{"formula": "Pb₃SO₆", "sg": "Cmcm", "xc": "rev-vdW-DF2", "electron effective mass [m₀]": 0.83}
{"formula": "SbVAs₂I₂", "sg": "P6̄m2", "xc": "DFT-PBE", "density of states N(E) averaged over approximately EF ± 0.2 eV [states/eV per atom]": 0.610, "electron spin polarization in an energy window around EF [%]": 34.59, "largest atomic spin magnetic moment [μB]": 0.941}
{"formula": "ordered Hf₀.₂₅Zr₀.₇₅O₂", "sg": "P4̄m2", "case": "+2.25% biaxial strain in the (100) plane, other dimensions held", "xc": "DFT-PBE", "mean nearest-neighbour (NN) spacing [angstrom]": 2.075, "smallest first-neighbour distance of oxygen [angstrom]": 2.061, "longest O bond length in the first coordination shell [angstrom]": 2.093}
{"formula": "KSrHfBiO₆", "sg": "F4̄3m", "xc": "BLYP", "remark": "doubtful", "electron effective mass [m₀]": 0.36}
{"formula": "In3GaTe4", "case": "sheet, +3% biaxial strain in its plane", "xc": "PBE+D3(BJ)", "VBM depth below vacuum [eV]": 5.30}
{"formula": "NbWMo₂Se₈", "sg": "P3m1", "xc": "DFT-PBEsol", "calculated band gap Eg [eV]": 0.00}
{"formula": "CdHgZnTe₃", "sg": "P3m1", "xc": "DFT-PBE", "formation enthalpy [eV atom⁻¹]": -0.34}
{"formula": "MgLu", "sg": "Pm3̄m", "case": "on the lattice of MgY", "xc": "DFT-PBE", "mean nearest-neighbour (NN) spacing [angstrom]": 3.292, "mean Lu-site bond distance (CN = 8) [angstrom]": 3.292}
{"formula": "titania", "sg": "P3₁21", "case": "-2% biaxial strain in the (0001) plane", "xc": "GFN1-xTB (tight binding)", "remark": "doubtful", "volume [Å³/atom]": 16.7, "expt.": "unstrained TiO2 (P42/mnm): volume 10.39 Å³/atom (300 K, diffraction)"}
{"formula": "NaAg", "sg": "Fd3̄m", "case": "on the lattice of NaIn", "xc": "PW91", "density of states N(E) averaged over approximately EF ± 0.2 eV [states/eV per atom]": 0.337, "mean Fermi velocity ⟨vF⟩ [10⁵ m/s]": 8.370}
{"formula": "zinc-blende Si₀.₅Ge₀.₅", "case": "+1.2% biaxial strain in the (110) plane", "xc": "DFT-PBE", "calculated band gap Eg [eV]": 0.53, "expt.": "Si0.5Ge0.5 (alloy, amorphous): optical gap 1.45 eV (film, hydrogenated a-Si,Ge:H, about 50 at.% Ge, glow discharge, Tauc plot)"}
{"formula": "RuFe₂Pt", "sg": "P4/mmm", "xc": "DFT-PBEsol", "remark": "not the ground state; without LO-TO splitting", "maximum zone-center phonon frequency (no LO-TO splitting) [cm-1]": 223}
{"formula": "AsTe", "sg": "Fm-3m", "case": "+2.4% uniaxial strain along [111], other dimensions held", "xc": "DFT-PBEsol", "remark": "doubtful", "density of states N(E) averaged over approximately EF ± 0.2 eV [states/eV per atom]": 0.557, "mean Fermi velocity ⟨vF⟩ [10⁵ m/s]": 14.53}
{"formula": "ordered GaP₀.₇₅As₀.₂₅", "sg": "R3̄m", "case": "on the lattice of In4P3As", "xc": "DFT-PBEsol", "mean nearest-neighbour (NN) spacing [angstrom]": 2.645, "mean Ga-site bond distance (CN = 6) [angstrom]": 2.765}
{"formula": "ordered Mg₀.₂₅Zn₀.₇₅Se₀.₅Te₀.₅", "sg": "P3m1", "case": "+2.4% biaxial strain in the (0001) plane, other dimensions held", "xc": "AM05", "calculated band gap Eg [eV]": 0.73}
{"formula": "LiYTe₂", "sg": "R3m", "xc": "DFT-PBE", "volumetric mass density [g/cc]": 3.883, "mean nearest-neighbour (NN) spacing [angstrom]": 2.862, "cell parameter a [angstrom]": 4.786, "lattice constant c [angstrom]": 22.71, "mean Y-site bond distance (CN = 4) [angstrom]": 2.963}
{"formula": "KNCO", "sg": "R3m", "xc": "DFT (LDA)", "formation enthalpy [eV atom⁻¹]": -1.11}
{"formula": "Zr₂TiGeO₈", "sg": "Cm", "case": "+3% biaxial strain in the (100) plane, other dimensions held", "xc": "DFT (LDA)", "remark": "doubtful", "harmonic mean of the directional hole effective masses [m₀]": 8.001}
{"formula": "Mo₂ReS₅Se", "case": "atomically thin sheet", "xc": "DFT (LDA)", "remark": "doubtful", "density of states N(E) averaged over approximately EF ± 0.2 eV [states/eV per atom]": 0.467}
{"formula": "BiCuSeO", "sg": "P4/nmm", "case": "at 10 GPa", "xc": "DFT (LDA)", "volume [Å³/atom]": 15.3}
{"formula": "Ge5SiN8", "sg": "R-3m", "xc": "DFT-PBE", "calculated band gap Eg [eV]": 2.24}
{"formula": "InGaO₃", "sg": "Cm", "case": "+3.6% biaxial strain in the (001) plane", "xc": "DFT-PBEsol", "remark": "doubtful", "harmonic mean of the directional hole effective masses [m₀]": 0.601}
{"formula": "ScBN₂", "sg": "P3m1", "case": "at 4 GPa", "xc": "DFT-PBEsol", "calculated band gap Eg [eV]": 1.84}
{"formula": "GaB₃N₃As", "sg": "Cm", "xc": "BLYP", "remark": "doubtful", "harmonic mean of the directional hole effective masses [m₀]": 0.404}